Task: estimate the DFT (PBEsol) result for Al2GaP2As (space group P3m1, No. 156).
Answer: mean atomic volume 21.1 Å^3/atom

Q: What does DFT (PBE) give for Ga3Al3As5Sb (space group P3m1, No. 156) ((0001) biaxial strain, ε = -1%)?
A: The calculated energy gap is 0.00 eV.

Task: estimate the DFT (PBE) result for the lanthanum lutetium aluminum oxide LaLuAl2O6 (space group I-42m, No. 121).
Answer: enthalpy of formation -3.25 eV per atom

As measured, C (diamond, Fd-3m) has a bulk modulus of 442 GPa (ultrasonic measurement).
Q: What does Tersoff (force field) give for C (space group P43212)?
A: The compression modulus is 265 GPa.

Task: estimate the DFT (r2SCAN) result for sodium lanthanum titanate (space group I-42m, No. 121) (uniaxial [001] strain of -2.25%, laterally clamped).
Answer: calculated energy gap 2.54 eV

Experimentally, unstrained BaFBr (P4/nmm) has a volume of 25.20 Å³/atom (diffraction).
Task: estimate the DFT (PBEsol) result for PbFCl-type BaFBr (uniaxially strained by -2.4% along [110]).
Answer: mean atomic volume 24.2 Å^3/atom

Experiment gives ZnTe (F-43m) a formation enthalpy of -28.1 kcal/mol (298 K).
Q: What does AM05 give for hexagonal zinc telluride (space group P63mc, No. 186) (wurtzite input cell)?
A: The enthalpy of formation is -0.28 eV per atom.

Task: estimate the r²SCAN+rVV10 result for the yttrium indium nitride YIn2N3 (space group P-3m1, No. 164) (remark: doubtful).
Answer: directional harmonic mean hole mass ⟨1/mh*⟩⁻¹ 0.655 m0